| formula | space group | system | lab value | theory | remark | result |
|---|---|---|---|---|---|---|
| ordered MoGe0.5Si1.5 | Cm, no. 8 | - | - | MACE-MPA-0 (machine-learned potential) | - | lowest zone-centre optic mode frequency (negative when imaginary) 171.3 cm-1 |
| TiAs2O6ClF | P3, no. 143 | - | - | SevenNet-l3i5+D3(BJ) (machine-learned potential) | - | volume per atom 16.3 Å3/atom |
| Ga5P3Sb2 | Imm2 | - | - | DFT-PBEsol | - | volume per atom 23.1 Å3/atom |
| BaZrPt | P4/nmm | - | - | DFT-r2SCAN | - | calculated band-gap energy 0.00 eV |
| fluorite cadmium fluoride | - | - | volume 13.03 Å³/atom (diffraction) | r²SCAN+D3(BJ) | - | volume per atom 13.0 Å3/atom |
| MgY2SiO6 | I4/m | on the lattice of MgLa2SiO6 | - | DFT-PBEsol | - | lowest zone-centre optic mode frequency (negative when imaginary) -182.3 cm-1; mean electronic dielectric constant ε∞ 4.391; n∞ (orientational average) 2.095; birefringence n∥ − n⊥ relative to the optic axis 0.110 |
| MnCo3Ni | Cm, no. 8 | - | - | DFT-PBEsol | doubtful | volume per atom 10.3 Å3/atom |
| ordered In0.2Al0.8P0.2As0.8 | R3m, no. 160 | [0001] axis strained uniaxially by -0.75% | - | DFT-r2SCAN | - | lowest zone-centre optic mode frequency (negative when imaginary) 43.22 cm-1; mean electronic dielectric constant ε∞ 8.567; n∞ (orientational average) 2.927 |
| C15 ZrCo2 | Fd-3m, no. 227 | - | - | PBEsol+DMFT | - | maximum dynamically screened moment of a d shell in the paramagnetic state 0.222 μB; highest instantaneous on-site magnetic moment of the d electrons 1.479 μB; quasiparticle mass enhancement 1.411 |
| cubic antiperovskite Ni3CuN | - | - | - | LAK | - | density of states within about 0.2 eV of the Fermi energy 0.974 states/eV per atom |
| B2NP | I-42d, no. 122 | - | - | PET-MAD-S 1.6 (machine-learned potential) | - | C44 253.5 GPa; Poisson's ratio (Voigt–Reuss–Hill average) 0.143; hardness (Vickers, empirical estimate) 33.63 GPa; longitudinal sound speed in the polycrystalline material 12.91 km s⁻¹; polycrystalline shear wave velocity 8.334 km s⁻¹; Debye temperature from elastic constants 1328 K |
| WFe5 | P-62m, no. 189 | - | - | EAM (force field) | without LO-TO splitting | highest Γ-point phonon frequency 276 cm-1 |
| NbTeSe4 | C2/c, no. 15 | - | - | HISS | - | calculated band-gap energy 0.00 eV |
| YPdAl2 | Cmcm, no. 63 | - | - | SevenNet-l3i5 (machine-learned potential) | - | Voigt–Reuss–Hill shear modulus 28.93 GPa; modulus of elasticity (Hill average) 78.90 GPa; Poisson's ratio (Voigt–Reuss–Hill average) 0.364; longitudinal sound speed in the polycrystalline material 5.000 km s⁻¹; polycrystalline shear wave velocity 2.314 km s⁻¹; Debye temperature from elastic constants 290.0 K |
| CdIn2SiO6 | R3 | - | - | MACE-MPA-0+D3(BJ) (machine-learned potential) | - | formation energy per atom -1.97 eV/atom |
| ordered VMo0.75W0.25 | Fmmm, no. 69 | - | - | SevenNet-0 (machine-learned potential) | doubtful: it relaxed to a cell whose proportions differ from the given one's by over 8% | formation energy per atom -0.08 eV/atom |
| CsCuC2 | P4_2/mmc, no. 131 | [110] axis strained uniaxially by +1.5% | unstrained CsCuC2 (P42/mmc): highest zone-centre phonon 1945 cm⁻¹ (powder, Raman) | DFT-PBEsol | without LO-TO splitting | highest Γ-point phonon frequency 1951 cm-1 |
| SrPdBi2O6 | R3 | - | - | r²SCAN+D3(BJ)-ATM | without LO-TO splitting | highest Γ-point phonon frequency 624 cm-1 |
| ordered K0.5Na0.5AgC2N2 | P2/m, no. 10 | - | - | DFT-PBEsol | - | volume per atom 20.1 Å3/atom |
| Cu3ScAl2O6 | C2/m, no. 12 | - | - | DFT-PBEsol | doubtful | hole effective mass mh* harmonically averaged over directions 3.434 mₑ |
| TaPt | P4/nmm, no. 129 | biaxial ε∥ = -1.5%, (100) plane | - | DFT-r2SCAN | - | unit-cell parameter c 5.880 Å; density ρ 18.88 g cm⁻³; average nearest-neighbor distance 2.690 Å; shortest center-to-vertex distance in the Ta coordination polyhedron 2.690 Å; maximum distance from Ta to its first-shell neighbors 3.414 Å; (100) out-of-plane strain 2.037 % |
| WNb | P4_2/mmc, no. 131 | - | - | SCAN+rVV10 | - | calculated band-gap energy 0.00 eV |
| ZrV4W | F-43m, no. 216 | - | - | PET-OMat-S (machine-learned potential) | - | volume per atom 15.4 Å3/atom |
| YInO3 | Pnma | +1.6% biaxial strain in the (010) plane, other dimensions held | - | DFT-r2SCAN | - | strain energy Es 8.446 meV per atom; ⟨σ∥⟩ (tension positive) 6.275 GPa |